First-principles data

compound  symmetry  system  theory  remark  result  experiment
BaIr8P4(110)  I4/m, #87  7.3 Å thick film  PET-OMat-S (machine-learned potential)  -  surface energy 1.69 J/m²  -
PtCoO2 delafossite  -  Re-on-Co substitution, substituted fraction x = 1/7  AM05+SOC  -  maximum spin magnetic moment on a single atom 1.658 μ_B; magnitude of the largest atomic orbital magnetic moment 0.026 μ_B  -
Ba2FeTaO6 (barium iron tantalate)  P4/mmm, #123  neutral missing O atom (next to 2 Fe), supercell size: 30 atoms  DFT (PBEsol)  not the ground state  density of states within about 0.4 eV of the Fermi energy 0.272 states/eV per atom; spin polarisation near the Fermi level -66.92 %; M_tot per cell 11.15 μ_B; maximum spin magnetic moment on a single atom 3.270 μ_B  -
ordered Ca2Al0.5Ga1.5O5  C2, #5  -  DFT (PBEsol)  -  electron effective mass 0.37 mₑ  -
3R-YCuO2  -  Au-on-Cu substitution, substituted fraction x = 1/7  DFT-LDA  doubtful: it includes the strain energy of another functional's geometry  substitutional energy 0.63 eV  -
Ni6CuIn5  P-6m2, #187  Cd-on-In substitution (site 2 of 4), substituted fraction x = 1/15  DFT (r2SCAN)  -  a 5.158 Å; c 8.504 Å; average of the 6 shortest interatomic distances from the doping site 2.628 Å; change in cell volume per atom -0.103 %  -
TiRh3  Pm-3m, #221  W-on-Ti substitution, substituted fraction x = 1/8  MS0  doubtful: it includes the strain energy of another functional's geometry  substitutional energy 1.14 eV  -
Sr2SiO4 (distrontium silicate)  I4/mmm, #139  -  DFT (r2SCAN)  -  electron effective mass 0.54 mₑ  -
Sc2CuGa2(010)  C2/m, #12  8.2 Å thick film  AM05  -  density of states within about 0.2 eV of the Fermi energy 0.820 states/eV per atom  -
MgSc6SnN8  P-42m, #111  Bi-on-Sn substitution, substituted fraction x = 1/4  r²SCAN+D3(BJ)-ATM  doubtful: it includes the strain energy of another functional's geometry  substitutional energy 2.48 eV  -
FrSnAs(10-10)  P6_3mc, #186  3.7 Å thick film  DFT (r2SCAN)  -  electron affinity χ 3.01 eV  -
BiBO3  P21/c  -  DFT (PBEsol)  -  atomic volume 13.0 A^3/atom  volume 13.07 Å³/atom (diffraction)
ordered In0.8Ga0.2Te  Immm, #71  -  r²SCAN+SOC  -  calculated electronic band gap 0.00 eV  -
Y4PtGa3  P1, #1  neutral Pt self-interstitial, supercell size: 32 atoms  MS-B86bl  -  density of states within about 0.4 eV of the Fermi energy 0.741 states/eV per atom  -
Sr2CaO3(10-10)  P-3m1, #164  12.3 Å thick film  HLE16  -  electron affinity χ 2.04 eV  -
K2CdGeO4  I-4  -  DFT (PBEsol)  doubtful  harmonic mean of the directional hole effective masses 4.988 mₑ  -